ZrSn2Se6 (C2/m), sheet, 1 layer by PBE+D3(BJ) → mean nearest-neighbor separation 2.708 Å, height difference Δz between the highest and lowest atoms 3.240 Å, lattice constant a 3.799 Å, lattice parameter b 19.89 Å
In2GaAs2Sb (Imm2) by r2SCAN → volume per atom 28.5 Å³/atom
NiAl intermetallic (R-3m), (10-10) slab, 3.9 Å thick film by PBEsol → work function φ 4.53 eV; vs lab value: NiAl (CsCl structure (B2), Pm-3m): work function 4.81 eV ((110) face, photoemission low-energy cutoff)
WMo2 intermetallic (C2/m), (010) slab, 4.4 Å thick film by r2SCAN → work function φ 4.47 eV
nickel ruthenium silicide NiRu3Si8 (Pm-3m) by PBEsol → volume per atom 14.4 Å³/atom
barium strontium titanium oxide Ba2SrTi3O9 (Pm), neutral Ti-on-Ba antisite (site 2 of 2), 30-atom supercell, referenced to the pure elements by optB88-vdW (remark: doubtful: it includes the strain energy of another functional's geometry) → energy of formation 3.47 eV
Al2PBi (R-3m), Hf dopant on an Al site, -1.2% equibiaxial strain parallel to (0001), Hf doping level 12.5% by PBEsol → density of states N(E) averaged over approximately E_F ± 0.4 eV 0.466 states/eV per atom
ordered Zr0.5Ti0.5SeTe (P2/m), neutral vacant Zr site, biaxially strained by -0.8% in the (001) plane (ordered-cell indices), supercell of 24 atoms, chemical potentials of the pure elements by MACE-MPA-0 (machine-learned potential) (remark: doubtful: it includes the strain energy of another functional's geometry) → energy of formation 4.30 eV
Nb4C3 (R-3m), N substituting for C (site 2 of 2), 1 in 12 by PBEsol → density of states N(E) averaged over approximately E_F ± 0.4 eV 0.335 states/eV per atom
(11-20) ordered CsBr0.5Cl0.5 surface (R-3m), 5.0 Å thick film by PBEsol → electron affinity (EA) 1.27 eV
calcium zinc silicide CaZn2Si2 (Imm2), (100) slab, 8.2 Å thick film by PBE → density of states N(E) averaged over approximately E_F ± 0.2 eV 0.359 states/eV per atom
(11-20) ordered Mg0.5Zn0.5O surface (R-3m), 4.5 Å thick film by PW91 → electron affinity (EA) 3.78 eV